First-principles data

- GeSiO4 in F-43m, no. 216: PET-OMat-S (machine-learned potential) cell volume per atom 19 A^3/atom
- Zr2Ti2CN3 in R-3m, no. 166, (0001) in-plane biaxial strain of +1.5%: PBEsol density of states N(E) averaged over approximately E_F ± 0.2 eV 0.337 states/eV per atom, E_strain 7.099 meV/atom, mean in-plane normal stress in the tension-positive convention 7.104 GPa
- Ti2Nb3CN4 in Immm, no. 71, (010) in-plane biaxial strain of +2.4%: optB88-vdW density of states N(E) averaged over approximately E_F ± 0.2 eV 0.426 states/eV per atom
- Al2AsSb in R3m, no. 160, (10-10) in-plane biaxial strain of +2.4%: r2SCAN cell volume per atom 27 A^3/atom
- Hf2P3I3 in Pm, no. 6, (001) in-plane biaxial strain of -2%: rev-vdW-DF2 E_strain 5.348 meV/atom, mean in-plane normal stress in the tension-positive convention -1.504 GPa
- hafnium nickel silicide (Hf3Ni2Si3) in Cmcm, no. 63: PBEsol density of states N(E) averaged over approximately E_F ± 0.4 eV 0.485 states/eV per atom
- Sn2S3Se in P3m1, no. 156, (0001) in-plane biaxial strain of +2%: PBE+D3(BJ) cell volume per atom 24 A^3/atom
- In2AlAsSb2 in P3m1, no. 156, (0001) in-plane biaxial strain of +1%: LDA softest optical mode frequency at q = 0 (negative if unstable) 36.10 cm^-1
- CoNiGeSi in Pmn2_1, no. 31: SevenNet-l3i5 (machine-learned potential) Hill-averaged shear modulus G_H 46.08 GPa, aggregate Young's modulus Y (VRH) 126.5 GPa
- PbOSe in P2_13, no. 198: r2SCAN (remark: doubtful) density of states N(E) averaged over approximately E_F ± 0.4 eV 0.180 states/eV per atom
- germanium dioxide in C2, no. 5: PBEsol (remark: doubtful) mean distance to the closest neighbouring atom 1.766 angstrom, lattice constant a 7.857 angstrom, ⟨d⟩ from the Ge site to its 4 NNs 1.771 angstrom
- KLaHf2O6 in I-42m, +3% uniaxial strain along [001]: PBE E_strain 9.373 meV/atom, uniaxial stress (tension positive) 7.054 GPa
- scandium aluminate in I4/mcm, no. 140: r2SCAN calculated energy band gap 3.2 eV
- strontium bismuth niobium selenide (Sr2BiNbSe6) in P4/mmm, no. 123: PBE (remark: doubtful) density of states N(E) averaged over approximately E_F ± 0.2 eV 0.185 states/eV per atom
- Zr2GeSiO8 in Pm, no. 6: MACE-MPA-0 (machine-learned potential) heat of formation -2.8 eV/atom
- tin monoxide in Pmn2_1, no. 31: LDA (VWN) (remark: doubtful: it includes the strain energy of another functional's geometry) energy difference ΔE with respect to the Cmc21 phase -32.64 meV/atom
- silver aluminum gallium telluride (Ag2AlGaTe4) in I-4, no. 82: PBEsol heat of formation -0.3 eV/atom
- B1 lead telluride, -1.2% uniaxial strain parallel to [001]: r2SCAN cell volume per atom 34 A^3/atom [lab value: unstrained PbTe (Fm-3m): volume 33.90 Å³/atom (diffraction)]
- VNbSiN in R3m, no. 160, under an applied pressure of 3 GPa: rSCAN calculated energy band gap 0.0 eV
- 3C-SiC in F-43m, +3% shear strain between [001] and [110]: LDA E_strain 7.174 meV/atom, σ_shear 7.564 GPa
- In4Ga2P3As3 in Cm, no. 8, (001) in-plane biaxial strain of -1%: PBEsol (remark: doubtful: the gap is so narrow that the bands may be inverted) electron effective mass 0.03 m₀
- hexagonal chromium disilicide: PET-OMAD-S (machine-learned potential) (remark: without LO-TO splitting) maximum zone-center phonon frequency (no LO-TO splitting) 467 cm^-1 [lab value: highest zone-centre phonon 456 cm⁻¹ (the highest Raman-active mode, at 295 K, by Raman spectroscopy, on a single crystal)]
- Pd2SnGe in Pmn21: PET-OMat-S (machine-learned potential) cell volume per atom 18 A^3/atom
- barium sulfate in F-43m, no. 216: PBEsol bulk modulus 50 GPa [lab value: BaSO4 (barite-type orthorhombic, Pnma): bulk modulus 58.5 GPa (powder, high-pressure x-ray diffraction)]
- CoNi2Al3 intermetallic in P4/mmm, no. 123: WC magnetization M 0.1 μB per atom
- palladium nickel silicide (PdNiSi) in F-43m, no. 216: r2SCAN DOS at the Fermi level 0.550 states/eV per atom, mean carrier speed at the Fermi energy 7.369 10⁵ m/s
- Ge9Si in I-4m2, +1.12% shear strain between [001] and [110]: GFN1-xTB (tight binding) E_strain 0.383 meV/atom, σ_shear 0.454 GPa
- LaYC2I2 in Cm, no. 8, (001) in-plane biaxial strain of +2.4%: PBE+D3(BJ) density of states N(E) averaged over approximately E_F ± 0.2 eV 0.306 states/eV per atom, E_strain 6.320 meV/atom, mean in-plane normal stress in the tension-positive convention 1.815 GPa
- RuSn2 intermetallic in I4/mcm, no. 140, under an applied pressure of 20 GPa: PBE density of states N(E) averaged over approximately E_F ± 0.2 eV 0.560 states/eV per atom
- TaW6Mo intermetallic in P2/m, no. 10, (001) in-plane biaxial strain of +1%: WC density of states N(E) averaged over approximately E_F ± 0.2 eV 0.428 states/eV per atom
- sodium potassium aluminum fluoride (Na2KAlF6) in Fm-3m, no. 225: PBEsol heat of formation -3.0 eV/atom
- strontium yttrium iridium carbide (SrYIr4C4) in F222, no. 22, under an applied pressure of 8 GPa: LDA density of states N(E) averaged over approximately E_F ± 0.2 eV 0.395 states/eV per atom